formula  symmetry  case  theory  remark  result  lab value
PtCo3Fe3Mn  Pmm2  (010) biaxial strain, ε = +1.6%  BEEF-vdW  -  density of states within about 0.2 eV of the Fermi level 0.820 states/eV per atom; spin polarisation near the Fermi level -46.13 %; largest spin moment on one atom 3.025 μB; energy relative to the unstrained cell 6.166 meV/atom; mean in-plane stress, positive in tension 4.968 GPa  -
AcCd2BiO6  R3  -3.6% biaxial strain in the (0001) plane, other dimensions held  DFT-PBEsol  -  electron effective mass 0.27 electron masses  -
YAl3B4O12  R32  at 16 GPa  DFT-HSE06  -  calculated band gap 7.6 eV  YAl3B4O12 (R32) at ambient pressure: optical gap 7.5 eV (ultraviolet transmission cutoff)
W2ZrHfSi2  Amm2  -  MACE-MPA-0 (machine-learned potential)  -  formation energy -0.2 eV per atom  -
CdAl4P4S  R3m  -  DFT-r2SCAN  -  hole mass (harmonic mean over directions) 0.438 m_e  -
Mn4BeMgSe6  P3m1  -  DFT-r2SCAN  -  magnetic moment 1.7 μB per atom  -
V6CSb  R-3  -  MACE-MPA-0 (machine-learned potential)  -  elastic constant C11 177.4 GPa; elastic constant C12 138.9 GPa; elastic constant C13 111.1 GPa; elastic constant C33 237.3 GPa; elastic constant C44 4.67 GPa  -
Hg2Cs2Br2I3Cl  Pm  +1.6% strain applied along the [001] axis  DFT-r2SCAN  -  mean transverse strain -0.188 %  -
Au2Mn  I4/mmm  -  DFT-PBEsol  -  density of states within about 0.2 eV of the Fermi level 0.314 states/eV per atom; mean Fermi velocity 8.071 10⁵ m/s; spin polarisation near the Fermi level 0.69 %; shear modulus (Hill average) 38.73 GPa; Young's modulus (Hill average) 107.2 GPa; elastic constant C11 164.9 GPa  -
Sn9CuAg2  C2/m  in the unit cell of Ag2CuIn9  HISS+SOC  -  calculated band gap 0.0 eV  -
PbSn2Si5  Cmm2  -  LAK  doubtful: it includes the strain energy of another functional's geometry  formation energy 0.3 eV per atom  -
ZnCd2MgO4  Pmm2  -  rev-vdW-DF2  -  formation energy -1.3 eV per atom  -
SnCdBe4S6  P2/m  -  PET-OMat-S (machine-learned potential)  doubtful: it relaxed to a cell whose proportions differ from the given one's by over 8%; without LO-TO splitting  highest zone-center phonon 476 cm⁻¹  -
Mg2AsN3  Cmc2_1  -  HLE17  -  hole mass (harmonic mean over directions) 1.479 m_e; median energy of the optical transitions 8.590 eV  -
Al2CuCoIr2Ti2  P-4m2  moments aligned ↑↑↓  DFT-HSE06  -  magnetic moment 0.0 μB per atom  -
Bi4SSeTe4  R3m  -  rev-vdW-DF2  -  formation energy -0.3 eV per atom  -
Zr2Ca2N5  P4/mmm  -  DFT-PBEsol  without LO-TO splitting  highest zone-center phonon 757 cm⁻¹  -
Cd2UO5  C2/c  (001)-plane biaxial strain: +3%, cell clamped out of plane  PET-MAD-S 1.6 (machine-learned potential)  -  energy relative to the unstrained cell 19.37 meV/atom; mean in-plane stress, positive in tension 6.796 GPa  -
SnSr2I6  R-3m  at a pressure of 2 GPa  HSE06+D3  -  lattice constant a 4.551 Å; lattice constant c 60.23 Å; density 4.865 g/cm³; mean distance to the nearest neighbour 3.197 Å; shortest distance from I to its first shell of neighbours 3.161 Å; longest distance from I to its first shell of neighbours 3.215 Å  -
InPt2  Fm-3m  at a pressure of 15 GPa  DFT-r2SCAN  -  volume 18 Å³ per atom  -
Tl2LaAcTe3Se  C2/m  (001) biaxial strain, ε = -0.5%  DFT-HSE06  -  longest distance from Te to its first shell of neighbours 3.500 Å; strain normal to the (001) plane 0.455 %  -
ZrFe3Cs2F12  C2/m  -  PBE+U  -  volume 18 Å³ per atom  -
TaBi2SbO8  P2/c  -  SCAN+rVV10  -  hole mass (harmonic mean over directions) 0.946 m_e  -
Hg3ZnS4  R3m  -  evGW0@r2SCAN  -  calculated band gap 0.7 eV  -